crystal & symmetry & system & theory & remark & result & experiment \\
\hline
ordered Zr$_{0.5}$Ti$_{0.5}$N & P-6m2 & - & GGA-PBE & - & ρλ perpendicular to the c-axis 23.27 10⁻¹⁶ Ω m²; ρλ along the c-axis 8.135 10⁻¹⁶ Ω m² & - \\
Si5C3Ge2 & Cm & +3.6% uniaxial strain along [001] & GGA-PBEsol & - & volume 14.0 Å³/atom & - \\
BaPbOS & R3m & ε_[0001] = +2%, uniaxial & GGA-PBE & - & a-axis length 4.099 Å; c 20.88 Å; density 6.439 g/cm³; mean NN distance 2.764 Å; minimum first-shell coordination distance d$_{min}$ of Pb 2.878 Å; first-shell Pb bond distance (max.) 2.981 Å & - \\
ordered Cd$_{0.5}$Mg$_{0.5}$Cl$_2$ & - & two-dimensional (2D) nanosheet & HSE06@PBE & - & theoretical band gap 5.48 eV & - \\
WRu$_3$O$_8$ & P2/m & - & r2SCAN+rVV10 & doubtful: it includes the strain energy of another functional's geometry & enthalpy of formation -1.50 eV atom⁻¹ & - \\
NbMo$_2$CrN$_4$ & P2/m & - & PET-OMat-S (machine-learned potential) & - & G$_{VRH}$ 191.3 GPa; Hill-averaged Young's modulus 473.8 GPa; Poisson's ratio (Hill) 0.239; speed of sound (longitudinal, polycrystalline) 8.229 km/s; v$_t$ (polycrystal) 4.822 km/s; Debye temperature Θ$_D$ from the average sound velocity 741.0 K & - \\
ordered AlP$_{0.75}$As$_{0.25}$ & R3m & ε_[1-100] = -3%, uniaxial & GFN1-xTB (tight binding) & - & volume 21.2 Å³/atom & - \\
Cs2FeAsI & Ima2 & - & PET-OMat-S (machine-learned potential) & doubtful: it relaxed to a cell whose proportions differ from the given one's by over 8% & volume 42.7 Å³/atom & - \\
TiVO$_4$ & P2 & - & GGA-PBE & - & a-axis length 6.249 Å; b 5.709 Å; c 9.843 Å; density 2.310 g/cm³; mean NN distance 1.786 Å; conventional unit-cell parameter β 90.49 ° & - \\
beta-NaFeO2-type zinc germanium dinitride & - & - & GGA-PBEsol & - & electron band mass 0.18 m_e & - \\
CrNbN2 & R-3m & at 20 GPa & GGA-PBEsol & - & density of states within about 0.2 eV of the Fermi energy 0.465 states/eV per atom; average electron speed at the Fermi level 5.371 10⁵ m/s; spin polarization P close to the Fermi level -8.08 %; highest spin moment of any atom 1.574 μ_B & - \\
PtNiGeSi & Pmn2$_1$ & +0.75% (100) biaxial strain & GGA-PBEsol & - & first-shell Ni bond distance (max.) 2.934 Å; ε$_⊥$ (normal to the (100) plane) -0.865 % & - \\
Sb$_8$Te$_9$ & R-3m & - & PET-MAD-S 1.6+D3(BJ) (machine-learned potential) & - & volume 32.4 Å³/atom & volume 31.85 Å³/atom (293 K, diffraction) \\
cadmium dichloride & P-3m1 & - & PBE+D3(BJ) & - & density 4.048 g/cm³; mean NN distance 2.652 Å; a-axis length 3.855 Å; minimum distance from Cd to any other atom 2.652 Å & CdCl2 (R-3m): density 4.047 g/cm³ (298 K, specific gravity) \\
AlNbC$_2$ & R-3m & - & GGA-PBE & - & density of states within about 0.2 eV of the Fermi energy 0.185 states/eV per atom; average electron speed at the Fermi level 6.733 10⁵ m/s; G$_{VRH}$ 128.3 GPa; Hill-averaged Young's modulus 326.6 GPa; C$_{11}$ 495.6 GPa; C$_{12}$ 126.7 GPa & - \\
InCu$_3$O$_2$ & R-3m & +1.2% (0001) biaxial strain & r²SCAN & - & volume 15.9 Å³/atom & - \\
La$_3$InN & Pm-3m & lattice parameters set to Lu$_3$InN values & GGA-PBE & - & mean NN distance 2.540 Å; average distance from the La site to its 2 nearest neighbors 2.346 Å & - \\
lead(II) zirconate & Amm2 & -1.6% (010) biaxial strain & PET-OMat-S (machine-learned potential) & - & volume 14.7 Å³/atom & unstrained PbZrO3 (Amm2): volume 14.36 Å³/atom (diffraction) \\
BaSr$_2$MnO$_5$ & I4/mcm & - & r²SCAN & - & net spin moment 0.00 μB/atom & - \\
Si6Ge5C & Cm & +1.8% shear strain between [001] and [010] & HSEsol & - & theoretical direct band gap 0.963 eV & - \\
Zr3NbC4 & R-3m & -1.2% uniaxial strain along [1-100] & GGA-PBE & - & density of states within about 0.2 eV of the Fermi energy 0.271 states/eV per atom; E$_{strain}$ 2.395 meV atom⁻¹; longitudinal stress in uniaxial tension (+) or compression (−) -4.995 GPa & - \\
NiBr2 & R-3m & +2.4% biaxial strain in the (0001) plane & r2SCAN+rVV10 & - & volume 24.2 Å³/atom & unstrained NiBr2 (R-3m): volume 24.21 Å³/atom (diffraction) \\
ordered LiCd$_{0.5}$Zn$_{0.5}$F$_3$ & R3 & -0.5% (11-20) biaxial strain & GGA-PBEsol & - & electron band mass 0.53 m_e & - \\
ZrAgSiAs & P4/nmm & - & SevenNet-l3i5 (machine-learned potential) & - & enthalpy of formation -0.53 eV atom⁻¹ & - \\
V6RhCo6Ga16 & Fm-3m & - & GGA-PBE & - & enthalpy of formation -0.20 eV atom⁻¹ & - \\
ordered W$_{0.5}$Mo$_{0.5}$O$_3$ & P4cc & - & HSE06@PBE & - & theoretical band gap 2.46 eV & - \\
ordered Ge$_{0.5}$Si$_{0.5}$O$_2$ & P6$_3$mc & - & r²SCAN & - & enthalpy of formation -2.34 eV atom⁻¹ & - \\
NiAl$_2$ & P-3m1 & - & PW91 & - & density of states within about 0.2 eV of the Fermi energy 0.416 states/eV per atom & - \\
vanadous chloride & C2/m & - & PBE+D3(BJ) & - & electron band mass 1.69 m_e & - \\
cubic diamond (carbon) & - & +2% (110) biaxial strain & GGA-PBE & - & lowest zone-center optical phonon frequency (negative if imaginary) 1220 cm^-1 & - \\
Zn4S5F3 & Imm2 & - & GGA-PBE & - & density 3.416 g/cm³; mean NN distance 2.090 Å; a-axis length 7.018 Å; b 7.501 Å; c 8.843 Å; mean first-shell distance at the Zn site 2.250 Å & - \\
cubic perovskite calcium metastannate & - & - & PW91 & without LO-TO splitting & top zone-centre optical mode 713 cm^-1 & - \\